Calculated properties

Experiment gives VLi3O4 (Pmn21) an optical gap of 3.87 eV (single crystal, UV-visible transmission edge). At the DD-r²SCANH level, VLi3O4 [I-42m, #121] shows a calculated minimum direct band gap of 7.372 eV.
At the PBEsol+D3(BJ) level, ordered Mg0.75Cd0.25F2 [Cmmm, #65] (under biaxial strain of +3% in the (100) plane) shows a calculated minimum direct band gap of 4.959 eV.
According to HSE06, NiLiO6I [P312, #149] has a calculated minimum direct band gap of 3.202 eV and a hole eff. mass (directional harmonic avg.) of 2.739 m_0.
In experiments on Bi2BaO6 (P-31m) at ambient pressure, the optical gap is 2.6 eV (diffuse reflectance). At the PBEsol level, Bi2BaO6 [P-31m, #162] (pressure: 7.5 GPa) shows a calculated minimum direct band gap of 1.605 eV.